Compound & Space group & Case & experiment & Method & Remark & Result \\
\hline
monoclinic Ge$_2$SnO$_4$ & C2/m & - & - & PBEsol & - & volume 13.9 Å³ per atom \\
orthorhombic Pt$_6$Pd$_2$Si & Immm & - & - & r2SCAN & - & longest distance from Si to its first shell of neighbours 2.741 Å \\
SrMoPO2 & P4/mmm & at 4 GPa & - & PBEsol+DMFT & - & largest lasting moment of a d shell in the paramagnet 0.176 μB; largest instantaneous moment of a d shell 1.714 μB; mass enhancement of the quasiparticles 1.143 \\
tetragonal Al$_3$Cu$_3$Ag & I4mm & - & - & r2SCAN & - & density of states within about 0.2 eV of the Fermi level 0.195 states/eV per atom \\
hexagonal Co$_3$Mo & P$\bar{6}$m2 & - & Co3Mo (P63/mmc): formation enthalpy -21.2 kJ/mol (298 K, solid-electrolyte emf data) & rVV10 & - & energy of formation 0.18 eV per atom \\
rhombohedral Al$_3$Pd$_4$Hf & R$\bar{3}$m & (0001) plane strained biaxially by -3% & - & HSE06 & - & theoretical band gap 0.00 eV \\
orthorhombic HgPb$_2$SSe$_2$ & Cmc2$_1$ & - & - & SCAN0 & - & theoretical smallest direct gap 2.768 eV \\
orthorhombic ZnSiP$_2$ (zinc silicon phosphide) & Pna2$_1$ & uniaxially strained by +0.75% along [100] & - & PBEsol & - & volume 18.8 Å³ per atom \\
CuGeO3 & P21/c & +3% biaxial strain in the (001) plane & - & r2SCAN & - & longest distance from O to its first shell of neighbours 2.203 Å; strain normal to the (001) plane -2.400 % \\
Rh3Pt2Ni & C2/m & - & - & OFR2 & - & net moment 0.33 μB per atom \\
rhombohedral W$_2$Zr$_5$ & R$\bar{3}$m & - & - & r²SCAN+D3(BJ)-ATM+SOC & doubtful: the cells may differ in a second way, such as a distortion that only some of them made, so their differences needn't come from the stated change & density of states within about 0.2 eV of the Fermi level 1.142 states/eV per atom \\
trigonal TiWSi$_2$C$_4$ & P3m1 & P3m1 atomic arrangement with 30% mixed pairs & - & HSE06 & - & theoretical band gap 0.00 eV \\